PBEsol+D3(BJ) gives Cu2ZnGeSeS2Te (Cm, No. 8) a calculated band gap of 0.0 eV.

HSE gives sodium actinium lutetium selenide (Na2AcLuSe4) (P2/m, No. 10) a calculated band gap of 2.9 eV.

LAK predicts that antiperovskite Co3CuN has a calculated band gap of 0.0 eV.

GW (G₀W₀@HSE06) gives ordered Sn0.25Ge0.75S (Pm, No. 6) (+2.4% isotropic strain within the (001) plane) a calculated band gap of 1.9 eV. When Sn0.25Ge0.75S (Pnma) is measured, the band gap is 1.4 eV (nanostructure, diffuse reflectance).

HSE gives Al2B4N3P3 (C222, No. 21) a calculated band gap of 1.1 eV.

OFR2 gives intermetallic WCo (P4/mmm, No. 123) a calculated band gap of 0.0 eV.

HLE16 gives potassium strontium rhodium hydride (KSrRhH6) (F-43m, No. 216) (+3% isotropic strain within the (110) plane) a calculated band gap of 3.7 eV.

evGW@r2SCAN predicts that calcium tin selenide (CaSnSe2) (R-3m, No. 166) has a calculated band gap of 1.6 eV.

SCAN+rVV10 gives SrBi2O6 (P-31m) (+4.5% biaxial strain in the (10-10) plane) a calculated band gap of 1.5 eV. Experiment gives unstrained SrBi2O6 (PbSb2O6 type, P-31m) a band gap of 1.93 eV.

HSE gives stannite Cu2ZnSiTe4 a calculated band gap of 1.1 eV. In experiments on it, the band gap is 1.47 eV (tetragonal).

GW (G₀W₀@HSE06) predicts that ordered Ge0.625Si0.375 (P-43m, No. 215) has a calculated band gap of 1.1 eV.

mBEEF predicts that Sn2GeSi (Cm) has a calculated band gap of 0.0 eV.

HSE predicts that lithium titanium fluoride (Li2TiF6) (P-31m, No. 162) has a calculated band gap of 6.9 eV.

DD-RSH-CAM gives LaTaO4 (C2/c) a calculated band gap of 7.0 eV.

HSE gives CoTeI (Pmmn, No. 59) (+2.4% strain along [100], no Poisson relaxation) a calculated band gap of 0.0 eV.

HISS+SOC gives Sn6S2Se3Te (C2/m, No. 12) (cell parameters taken from Pb6S2Se3Te) a calculated band gap of 0.0 eV.

LMBJ gives inverse spinel Mg2SnO4 (Imma, No. 74) a calculated band gap of 5.0 eV.

HSE predicts that AgAl3Sb2Te2 (P-4m2, No. 115) has a calculated band gap of 1.6 eV.

GW (G₀W₀@r2SCAN) gives indium cadmium fluoride (InCdF3) (Pm-3m, No. 221) (cell parameters taken from InZnF3) a calculated band gap of 5.0 eV.

r²SCAN gives intermetallic IrCuGaAl (Cmme, No. 67) a calculated band gap of 0.0 eV.

DSH predicts that AgAlSnS4 (I-4) has a calculated band gap of 3.4 eV.

B1WC gives Ag2HgSnSe2S2 (C2, No. 5) a calculated band gap of 0.6 eV.

HSE gives ordered Rb0.25K0.75BrF (Amm2, No. 38) a calculated band gap of 3.4 eV.

HSE predicts that rubidium potassium phosphide (RbK2P) (Fm-3m, No. 225) has a calculated band gap of 1.6 eV.

HSE gives intermetallic Li5Cd4 (P-3m1, No. 164) a calculated band gap of 0.0 eV.

HISS+SOC predicts that RaSrBiAsO6 (R3, No. 146) (cell parameters taken from BaSrBiAsO6) has a calculated band gap of 2.9 eV.

HSE gives Mg2Rh (C2/c) a calculated band gap of 0.0 eV.

HSE gives Hf3PtZn2 (P-3m1) a calculated band gap of 0.0 eV.

HSE gives magnesium silver chloride (MgAgCl3) (R-3, No. 148) a calculated band gap of 4.6 eV.

HSE12s+SOC predicts that bismuth niobium oxide (BiNbO4) (P2/c, No. 13) has a calculated band gap of 3.2 eV. Experiment gives BiNbO4 (phase not stated) a band gap of 2.6 eV.

SOGGA11-X predicts that gallium aluminum sulfide (GaAlS3) (Cc, No. 9) (+0.5% uniaxial strain parallel to [001]) has a calculated band gap of 5.3 eV.

HSE03 gives GeSi7 (I-42m) (+1% biaxial strain in the (001) plane) a calculated band gap of 0.8 eV.